| formula | symmetry | system | theory | remark | result | measured |
|---|---|---|---|---|---|---|
| Mg₂TiGeO₆ | R3 | +1% axial strain in the [0001] direction | HSE06 | - | theoretical band gap 5.07 eV | - |
| KZnP | P6₃/mmc | under biaxial strain of +1% in the (0001) plane | PET-OMat-S+D3(BJ) (machine-learned potential) | without LO-TO splitting | highest zone-center phonon frequency 309 cm⁻¹ | - |
| Ni2Cu3 | C2/m | +1% biaxial strain in the (001) plane | PBE | - | lattice constant a 8.046 Å; lattice constant b 3.631 Å; lattice constant c 5.673 Å; density 8.811 g/cm³; mean distance to the nearest neighbour 2.509 Å; shortest distance from Cu to its first shell of neighbours 2.506 Å | - |
| TaMnH | Amm2 | - | PW91 | - | density of states within about 0.2 eV of the Fermi level 0.478 states/eV per atom; mean Fermi velocity 4.921 10⁵ m/s; spin polarisation near the Fermi level 17.79 %; largest spin moment on one atom 1.518 μB | - |
| Ru₃Ir | Pmm2 | - | r2SCAN | - | density of states within about 0.2 eV of the Fermi level 0.764 states/eV per atom; mean Fermi velocity 6.142 10⁵ m/s | - |
| SrLa₂SnO₆ | P2₁/c | 3 GPa | HSE06@PBE | - | theoretical smallest direct gap 3.554 eV | - |
| LaRu₄P₁₂ | Im3̄ | -1% axial strain in the [001] direction | PBEsol | - | volume 15.2 Å³ per atom | - |
| W₃HfS₈ | P6̄m2 | - | PBE+D3(BJ) | - | volume 18.3 Å³ per atom | - |
| Pt₆AgIn | P4/mmm | under biaxial strain of +1% in the (110) plane | MACE-MPA-0 (machine-learned potential) | - | volume 16.4 Å³ per atom | - |
| epsilon-Ag₃Sn | Pmmn | under biaxial strain of +1.5% in the (010) plane | PBE | - | volume 19.6 Å³ per atom | unstrained Ag3Sn (Pmmn): volume 18.49 Å³/atom (diffraction) |
| Ag₆Al₅GaO₁₂ | P3̄1m | - | MACE-MPA-0 (machine-learned potential) | - | shear modulus (Hill average) 66.91 GPa; Young's modulus (Hill average) 175.5 GPa; elastic constant C11 261.6 GPa; elastic constant C12 87.25 GPa; elastic constant C13 67.65 GPa; elastic constant C33 461.4 GPa | - |
| MnFe₆Pt | Cmmm | 4.5 GPa | PBEsol | - | density of states within about 0.2 eV of the Fermi level 1.089 states/eV per atom; spin polarisation near the Fermi level 18.09 %; largest spin moment on one atom 2.407 μB | - |
| In3GaP4 | P-43m | -3% uniaxial strain along [110] | PBE+D3(BJ) | - | volume 23.8 Å³ per atom | - |
| WC-type NbN | P-6m2 | - | LDA | - | density of states within about 0.2 eV of the Fermi level 0.124 states/eV per atom | - |
| Mo₃Ru₃Al₅ | Cm | - | PBE | - | density of states within about 0.4 eV of the Fermi level 0.733 states/eV per atom | - |
| GaTaO₄ (gallium tantalate) | P3₁21 | - | LDA | doubtful | hole mass (harmonic mean over directions) 5.049 m_e | - |